First-principles data

PtTeO (space group P4/mmm) by HSE06 → calculated band gap 0.00 eV
Pt3Ta (space group Fm-3m) by HSE06 → atomic volume 15.8 Å^3/atom [experiment: Pt3Ta (Pmmn): volume = 15.39 Å³/atom (diffraction)]
Cu8Mo (space group I4/mmm) by GFN1-xTB (tight binding) → lowest q = 0 optical phonon frequency ν_opt (minus sign if imaginary) -37.99 cm⁻¹
BaCd2Rb2S4 (space group C2/m) by HSE06 → atomic volume 31.4 Å^3/atom
S3Se5W4 (space group Pm) by rev-vdW-DF2 → calculated smallest valence-to-conduction band gap at the same k-point 1.208 eV
Cd2GeO4 (space group I-42d) by MACE-MPA-0 (machine-learned potential) → bulk modulus K 76 GPa
half-Heusler HfPbPt by HSE06 → calculated band gap 1.05 eV
cubic CaSiO3 perovskite (space group Pm-3m), -3% uniaxial strain along [001] by HSE06 → electron effective mass m* 0.38 m₀
N2NbO4Sr2Ta (space group I4) by PBEsol → atomic volume 13.0 Å^3/atom
GePoTe (space group P21/m) by r2SCAN+rVV10 → calculated band gap 0.00 eV
Nb2Mn3Co (space group R-3m) by MACE-MPA-0 (machine-learned potential) (remark: without LO-TO splitting) → maximum zone-center phonon frequency (no LO-TO splitting) 228 cm⁻¹
FeRu7 (space group Fm-3m) by r2SCAN → atomic volume 13.4 Å^3/atom